Computed values

Formula & Symmetry & Case & Theory & Result & observed \\
\hline
rhombohedral BaTiO$_3$ & - & - & DFT-PBEsol & lattice constant a 5.635 Å; lattice constant c 6.923 Å; density 6.102 g/cm³; mean distance to the nearest neighbour 2.064 Å & a = 5.656, c = 6.951 Å (rhombohedral, hexagonal axes); BaTiO3 (P4mm): density = 5.9 g/cm³ (single crystal, given as specific gravity) \\
ferroelectric LiNbO$_3$ & - & biaxially strained by -1% in the (0001) plane & DFT-r2SCAN & lattice constant a 5.086 Å; lattice constant c 13.97 Å; density 4.708 g/cm³; mean distance to the nearest neighbour 1.905 Å; shortest distance from Li to its first shell of neighbours 2.022 Å; longest distance from Li to its first shell of neighbours 2.227 Å & unstrained LiNbO3 (R3c): a = 5.15, c = 13.865 Å (diffraction); unstrained LiNbO3 (trigonal, R3c): density = 4.64 g/cm³ (X-ray density) \\
Zn4S3Se & P-4m2 & at 16 GPa & DFT-r2SCAN & lattice constant a 3.671 Å; lattice constant c 10.35 Å; density 5.196 g/cm³; mean distance to the nearest neighbour 2.235 Å; shortest distance from S to its first shell of neighbours 2.223 Å; longest distance from S to its first shell of neighbours 2.226 Å & - \\
Mg$_8$Cu$_2$AlZn & P422, No. 89 & +0.5% [001] uniaxial strain & DFT-r2SCAN & lattice constant a 6.633 Å; lattice constant c 5.169 Å; density 3.022 g/cm³; mean distance to the nearest neighbour 2.705 Å; shortest distance from Mg to its first shell of neighbours 2.765 Å; longest distance from Mg to its first shell of neighbours 3.563 Å & - \\